Crystal; Space group; Functional; Static εr; measured
scheelite-type sodium periodate; I41/a; r2SCAN; 8.0; static permittivity 6.3 (scheelite structure, polycrystal, 298 K)
tetragonal spinel LiZnNbO4; P4322; BLYP; 20.8; static permittivity 15.6 (powder, microwave dielectric measurement)